Simulation summary

Sc2In2YN5 (C2/m) by r²SCAN (remark: without LO-TO splitting) → highest phonon wavenumber at q = 0 (without LO–TO splitting) 593 cm⁻¹
Ag1 B1 S2 (Cc, #9), at 4 GPa by GGA-PBEsol (remark: without LO-TO splitting) → highest phonon wavenumber at q = 0 (without LO–TO splitting) 941 cm⁻¹
Mg1 Y2 Zn1 (P4/mmm, #123) by HSE (remark: without LO-TO splitting) → highest phonon wavenumber at q = 0 (without LO–TO splitting) 218 cm⁻¹
Hf1 O2 (Pca21, #29), +3.6% shear strain between [100] and [010] by r²SCAN (remark: without LO-TO splitting) → highest phonon wavenumber at q = 0 (without LO–TO splitting) 746 cm⁻¹ [experiment: unstrained Hf1 O2 (P21/c): highest zone-centre phonon = 773 cm⁻¹ (Raman scattering)]
Cl4 Hg1 Li2 (I-42m, #121), at 0.5 GPa by GGA-PBEsol (remark: without LO-TO splitting) → highest phonon wavenumber at q = 0 (without LO–TO splitting) 364 cm⁻¹
N1 Sc2 Zr1 (Immm, #71) by r²SCAN (remark: without LO-TO splitting) → highest phonon wavenumber at q = 0 (without LO–TO splitting) 498 cm⁻¹
La1 Ni2 Si1 (Pmmn, #59) by SOGGA (remark: without LO-TO splitting) → highest phonon wavenumber at q = 0 (without LO–TO splitting) 395 cm⁻¹
TiV5 (C2/m) by HSE (remark: doubtful: it relaxed to a cell whose proportions differ from the given one's by over 8%; without LO-TO splitting) → highest phonon wavenumber at q = 0 (without LO–TO splitting) 275 cm⁻¹
Ga1 O8 V3 (Cm, #8), -3.6% uniaxial strain along [010] by GGA-PBEsol (remark: without LO-TO splitting) → highest phonon wavenumber at q = 0 (without LO–TO splitting) 922 cm⁻¹
As2 Hf1 Ru2 (I4/mmm, #139), on the lattice of HfRu2P2 by PET-MAD-S 1.6 (machine-learned potential) (remark: without LO-TO splitting) → highest phonon wavenumber at q = 0 (without LO–TO splitting) 448 cm⁻¹
Al7 As3 P2 Sb2 (R3m, #160), -3% biaxial strain in the (10-10) plane by PET-MAD-S 1.6 (machine-learned potential) (remark: without LO-TO splitting) → highest phonon wavenumber at q = 0 (without LO–TO splitting) 462 cm⁻¹
1T-SiTe2, -2% uniaxial strain along [11-20] by r2SCAN+D3(BJ) (remark: without LO-TO splitting) → highest phonon wavenumber at q = 0 (without LO–TO splitting) 327 cm⁻¹
GeIBr2 (C2/m) by PET-OMat-S+D3(BJ) (machine-learned potential) (remark: without LO-TO splitting) → highest phonon wavenumber at q = 0 (without LO–TO splitting) 305 cm⁻¹
C1 Ga1 Hf2 (R-3m, #166) by PET-OMat-S (machine-learned potential) (remark: without LO-TO splitting) → highest phonon wavenumber at q = 0 (without LO–TO splitting) 587 cm⁻¹
Au1 Hf2 Ta1 (P4/mmm, #123) by GGA-PBEsol (remark: without LO-TO splitting) → highest phonon wavenumber at q = 0 (without LO–TO splitting) 165 cm⁻¹
Hg1 Se2 Te2 Zn3 (R3m, #160), +2% uniaxial strain along [1-100], other dimensions held by r²SCAN (remark: without LO-TO splitting) → highest phonon wavenumber at q = 0 (without LO–TO splitting) 216 cm⁻¹
Al1 Br2 I1 (P-1, #2), at 6 GPa by PET-OMat-S+D3(BJ) (machine-learned potential) (remark: without LO-TO splitting) → highest phonon wavenumber at q = 0 (without LO–TO splitting) 438 cm⁻¹
chalcopyrite CdSnAs2 (I-42d) by MACE-MPA-0+D3(BJ) (machine-learned potential) (remark: without LO-TO splitting) → highest phonon wavenumber at q = 0 (without LO–TO splitting) 220 cm⁻¹
C1 F2 Y2 (P-3m1, #164) by GGA-PBEsol (remark: without LO-TO splitting) → highest phonon wavenumber at q = 0 (without LO–TO splitting) 546 cm⁻¹
Au3 Pd1 Zn4 (P4/mmm, #123) by GGA-PBEsol (remark: without LO-TO splitting) → highest phonon wavenumber at q = 0 (without LO–TO splitting) 181 cm⁻¹
As1 La1 O4 (I41/a, #88) by GGA-PBEsol (remark: without LO-TO splitting) → highest phonon wavenumber at q = 0 (without LO–TO splitting) 801 cm⁻¹
Hg3 Pt1 Sn8 (Pm-3m, #221), on the lattice of Zn3PtSn8 by SevenNet-l3i5 (machine-learned potential) (remark: without LO-TO splitting) → highest phonon wavenumber at q = 0 (without LO–TO splitting) 160 cm⁻¹
Cd1 Hg3 O4 (Pm, #6), +2% biaxial strain in the (010) plane by rVV10 (remark: without LO-TO splitting) → highest phonon wavenumber at q = 0 (without LO–TO splitting) 510 cm⁻¹
2H-WS2 (P63/mmc), +2.25% shear strain between [11-20] and [0001] by HSE06+D3 (remark: without LO-TO splitting) → highest phonon wavenumber at q = 0 (without LO–TO splitting) 460 cm⁻¹ [experiment: WS2 (P63/mmc): highest zone-centre phonon = 438 cm⁻¹ (at 300 K, by infrared reflectance, on a pressed pellet)]